First-principles data

Compound, Space group, System, Method, Remark, Result, experiment
La2Cl3Br3, Pm, "Se incorporated on the Cl sublattice (next to 4 Br, 4 Cl and 3 La), dopant: Se, 8.33%", DFT-HSE06, -, calculated widest gap near the Fermi level 2.699 eV; calculated gap between filled and empty levels 1.727 eV; net spin moment of the cell 1 μB; largest spin moment on one atom 0.510 μB, -
CuAlTe2, R-3m, "(11-20) surface, 6.0 Å film", DFT-PBEsol, -, work function 4.51 eV, -
trirutile-type magnesium ditantalate, -, "Hf incorporated on the Ta sublattice, on 1 of 8 sublattice sites", DFT-PBE, doubtful: it includes the strain energy of another functional's geometry, substitution energy 0.59 eV, -
tetragonal CuMnAs, P4/nmm, "neutral Mn vacancy, 24-site supercell, all Δμ = 0 relative to the elemental phases", DFT-PBE, -, formation energy -0.12 eV, -
TaNbN2(11-20) surface, P-6m2, film 8.9 angstroms in thickness, DFT-PBE, doubtful: it includes the strain energy of another functional's geometry, surface energy 2.54 J/m², -
SrScSi4(100) surface, I-4m2, film 4.2 angstroms in thickness, DFT-r2SCAN, -, mean distance to the nearest neighbour 2.532 Å; distance between the film's outermost nuclei 3.044 Å; shortest distance between two atoms 2.322 Å, -
2H-MoSSe, P63mc, "P substituting for S, under +1.5% of biaxial strain in the (0001) plane, 1 in 8", DFT-r2SCAN, doubtful: it includes the strain energy of another functional's geometry, substitution energy 1.73 eV, -
1T-TiSe2, P-3m1, "sheet, 3 layers", PBE+D3(BJ), -, cleavage energy 0.60 J/m², -
CoNi2Si6, Immm, "(100) surface, 5.7 Å film", DFT-r2SCAN, doubtful: it includes the strain energy of another functional's geometry, surface energy 1.73 J/m², -
BaSbCl, Cc, "(010) surface, 5.3 Å film", PET-OMat-S+D3(BJ) (machine-learned potential), "doubtful: the cells may differ in a second way, such as a distortion that only some of them made, so their differences needn't come from the stated change", surface energy -0.06 J/m², -
ε-indium(II) selenide, -, "two-dimensional crystal, 3 monolayers", rSCAN, -, ionization potential 5.80 eV, -
Pt5S2Se8, C2/m, -, PBE+D3(BJ), -, volume 19.4 Å³ per atom, -
Hf2ZrTiS8, P2/m, "two-dimensional crystal, 2 monolayers", PBE+D3(BJ), -, calculated band gap 0.58 eV, -
PtPdGeSi, Pmn21, -, PET-OMat-S (machine-learned potential), -, formation energy -0.54 eV per atom, -
VCrTe3, R-3, -, PET-OMat-S (machine-learned potential), -, formation energy -0.26 eV per atom, -
ScInO3(100) surface, C2/m, film 5.8 angstroms in thickness, DFT (LDA), doubtful: it includes the strain energy of another functional's geometry, surface energy 1.11 J/m², -
TiAlN2(11-20) surface, P3m1, film 4.7 angstroms in thickness, DFT-r2SCAN, -, work function 3.02 eV, -
ZrGeO4, Cmmm, "(010) surface, 10.1 Å film", DFT-PBE, -, mean distance to the nearest neighbour 1.964 Å; distance between the film's outermost nuclei 9.264 Å; shortest distance between two atoms 1.871 Å, -
LiAgBa2F6, Fm-3m, -, DFT-r2SCAN, -, mean electron effective mass 0.52 electron masses, -
In3AlGa2N6, Cm, -, DFT-PBEsol, -, mean distance from Ga to its 4 nearest neighbours 2.004 Å; mean distance from Al to its 4 nearest neighbours 1.942 Å, -
HfWO5, Pmm2, "N incorporated on the O sublattice (site 6 of 6), dopant: N, 10%", DFT-PBEsol, doubtful, largest spin moment on one atom 0.591 μB, -
WMoN2, P63/mmc, -, DFT (LDA), -, lattice constant a 2.815 Å; lattice constant c 11.35 Å; density 13.13 g/cm³; mean distance to the nearest neighbour 2.145 Å; shortest distance between two atoms 2.133 Å, -
alpha-germanium(II) selenide, -, "two-dimensional crystal, 3 monolayers", rev-vdW-DF2, -, cleavage energy 0.50 J/m², -
TbN (terbium(III) nitride), Fm-3m, -, PET-OMat-S (machine-learned potential), -, formation energy -1.73 eV per atom, "formation enthalpy -350 kJ/mol (powder, 298 K, oxide melt solution calorimetry)"
2H-tungsten(IV) sulfide, -, "two-dimensional crystal, 3 monolayers", DFT (LDA), -, ionization potential 5.46 eV, "WS2 (R3m): ionisation energy 5.74 eV (film, 1 layer)"
WRuO4, Cmmm, "(100) surface, 6.8 Å film", DFT-PBEsol, -, mean distance to the nearest neighbour 1.894 Å; distance between the film's outermost nuclei 6.680 Å; shortest distance between two atoms 1.792 Å, -
Ge2Si5C, Pmm2, "neutral Si vacancy (site 3 of 3), 32 atoms per supercell", PBE+D3(BJ), -, density of states within about 0.4 eV of the Fermi level 0.188 states/eV per atom, -
beta-Ga2O3, C2/m, "(100) surface, 17.9 Å film", HSE06@PBE, -, electron affinity 4.36 eV, "electron affinity 4 eV (single crystal, (100) face, photoemission spectroscopy)"
Al4As3P, P-43m, "neutral P vacancy, 32-site supercell, all Δμ = 0 relative to the elemental phases", TPSS, doubtful: it includes the strain energy of another functional's geometry, formation energy 4.60 eV, -
Ti3Mo3Al2C4, P3m1, -, DFT (LDA), -, density of states within about 0.4 eV of the Fermi level 0.435 states/eV per atom, -
Cd3ZnS4, P1, "neutral Li interstitial, 32-site supercell, all Δμ = 0 relative to the elemental phases", DFT-PBE, doubtful: it includes the strain energy of another functional's geometry, formation energy 0.39 eV, -
CaTi4P6O24, R-3, "neutral Ti vacancy (site 1 of 2), 35-atom cell", DFT-PBEsol, -, net spin moment of the cell 4 μB; largest spin moment on one atom 0.474 μB, -